Simulation summary

| Formula | Space group | Functional | Average volume per atom [Å³ per atom] | measured |
|---|---|---|---|---|
| barium tin iodide BaSn2I6 | R-3m | r2SCAN+rVV10 | 44 | - |
| palladium tin iodide PdSnI4 | C2/c | r2SCAN+rVV10 | 36 | - |
| BaCa2WN4 | Pbca | DFT-r2SCAN | 17 | - |
| lithium copper uranium sulfide Li2Cu2US4 | C2/m | DFT-r2SCAN | 19 | - |
| YTiRu2 | P4/mmm | DFT-r2SCAN | 17 | - |
| iridium aluminum silicide IrAl6Si2 | P-62m | DFT-r2SCAN | 16 | - |
| C10H20N2O6 | P21/c | r2SCAN+rVV10 | 8 | - |
| Sc-Hf-Zr compound ScHf2Zr5 | I4/mmm | DFT-r2SCAN | 23 | - |
| C16H12Ag2N8 | P-1 | r2SCAN+rVV10 | 11 | volume = 12.02 Å³/atom (295 K, diffraction) |
| Nb-Rh-Ir compound Nb2RhIr9 | P4/mmm | DFT-r2SCAN | 15 | - |
| Np-Al compound NpAl3 | Pm-3m | DFT-r2SCAN | 19 | - |
| lithium silver lead bromide LiAgPbBr4 | Imma | r2SCAN+rVV10 | 29 | - |
| potassium sodium copper arsenide KNa3Cu2As2 | Pm | DFT-r2SCAN | 23 | - |
| Cs2PrNdS4 | P2/m | r2SCAN+rVV10 | 31 | - |
| MnPdAuZn | I-4m2 | DFT-r2SCAN | 15 | - |
| Ti-Ru-Rh-Zn compound TiRuRhZn | F-43m | DFT-r2SCAN | 14 | - |
| K2Be(SeO4)2·2H2O | P21/c | DFT-r2SCAN | 13 | - |
| silver scandium telluride AgScTe2 | P2/m | r2SCAN+rVV10 | 29 | - |
| Y3CmZr4O14 | R-3m | DFT-r2SCAN | 13 | - |
| Zn-Ga-Al compound ZnGa5Al4 | I4 | DFT-r2SCAN | 18 | - |
| uranium nickel boride U2Ni21B6 | Fm-3m | DFT-r2SCAN | 10 | volume = 10.40 Å³/atom (diffraction) |
| AgZn6In | Pmm2 | DFT-r2SCAN | 16 | - |
| calcium copper gold phosphide CaCuAuP | P4/nmm | DFT-r2SCAN | 19 | - |
| Ca1 Cl3 F12 | R3c | DFT-r2SCAN | 17 | - |